Crystal & Space group & Case & expt. & Functional & Mean atomic volume [Å³/atom] \\
\hline
rhombohedral Cs$_4$GeBr$_6$ & R$\bar{3}$c & treated as non-magnetic & - & r2SCAN+rVV10 & 40.2 \\
tetragonal TlTe$_2$ & P4/mmm & - & - & r2SCAN+rVV10 & 36.5 \\
YbMg2 & Fd-3m & - & YbMg2 (P63/mmc): volume 28.33 Å³/atom (diffraction) & r²SCAN & 26.8 \\
cubic TiH & Fm$\bar{3}$m & - & - & r2SCAN+rVV10 & 9.0 \\
monoclinic NaI$_2$O$_4$F$_3$ & C2/m & - & - & r²SCAN & 15.0 \\
Rb2MgGeCl6 & Pmc21, No. 26 & - & - & r2SCAN+rVV10 & 26.6 \\
trigonal PbSiTeO$_6$ & P312 & - & - & r²SCAN & 13.1 \\
tetragonal SrIrGe$_3$ & I4mm & - & - & r²SCAN & 20.4 \\
monoclinic Cs$_2$Li$_2$ZrPo$_4$ & C2/m & - & - & r²SCAN & 36.4 \\
rhombohedral Cs$_2$Nb$_3$TcO$_{12}$ & R3m & - & - & r²SCAN & 16.0 \\
cubic NiPtBe$_2$ & Fm$\bar{3}$m & - & - & r²SCAN & 10.1 \\
triclinic CuBeGe$_2$SiAs$_5$ & P1 & - & - & HSE & 20.7 \\
orthorhombic RbAlTiO$_4$ & Pna2$_1$ & - & - & r²SCAN & 17.0 \\
orthorhombic AgSbF$_4$ & C222$_1$ & - & - & r2SCAN+rVV10 & 15.5 \\
tetragonal ZrBeB & I4$_1$md & - & - & r²SCAN & 11.7 \\
NaNbS6 & Cc & - & - & r²SCAN & 21.7 \\